Task: estimate the r²SCAN+D3(BJ) result for In₂Al₂PBi₃ (space group R3m).
Answer: computed bandgap energy 0.0 eV

Q: What does sX-LDA give for Cd₃PBr₂Cl (space group Pm)?
A: The computed bandgap energy is 1.7 eV.

Task: estimate the HSE06 result for MoSc₂B₆ (space group P6/mmm).
Answer: computed bandgap energy 0.0 eV

Task: estimate the HSE06+D3(BJ) result for OsHBr6 (space group C2/m).
Answer: computed bandgap energy 1.2 eV

Q: What does HSE06 give for Sc₄SiSe₃ (space group I4/mmm)?
A: The computed bandgap energy is 0.0 eV.

Task: estimate the HSE12s result for Ni₃PdSi₄ (space group Amm2) (-1% (100) biaxial strain).
Answer: computed bandgap energy 0.0 eV

Q: What does r²SCANh give for anatase hafnium oxide (space group I4₁/amd)?
A: The computed bandgap energy is 5.9 eV.
When HfO2 (phase not stated) is measured, the band gap is 6.0 eV (gate dielectric).

Task: estimate the HSE06 result for GaNi₂Hf₂Sb (space group I-42d).
Answer: computed bandgap energy 0.6 eV

Q: What does HSE06 give for Mo₃Ti₃Sb₂ (space group R32)?
A: The computed bandgap energy is 0.0 eV.

Q: What does optB88-vdW give for Ir₂CaBaGe₆ (space group Amm2)?
A: The computed bandgap energy is 0.0 eV.

Q: What does r2SCAN give for BeHg₄SeTe₄ (space group R3m)?
A: The computed bandgap energy is 0.0 eV.

Q: What does HSE06 give for TaNO (space group C2/m) (-2.4% biaxial strain in the (001) plane, other dimensions held)?
A: The computed bandgap energy is 3.5 eV.
Experimentally, unstrained TaNO (C2/m) has a band gap of 2.03 eV (powder, optical).

Task: estimate the PBEsol result for Zn₄LuCa (space group F-43m).
Answer: computed bandgap energy 0.0 eV

Task: estimate the SCAN result for La₃MgO (space group Pm-3m).
Answer: computed bandgap energy 0.0 eV

Task: estimate the HSE06 result for AuScO₂ (space group R-3m).
Answer: computed bandgap energy 3.0 eV

Q: What does r2SCAN give for AlTiY (space group P4/nmm) (same cell size and shape as YHfAl)?
A: The computed bandgap energy is 0.0 eV.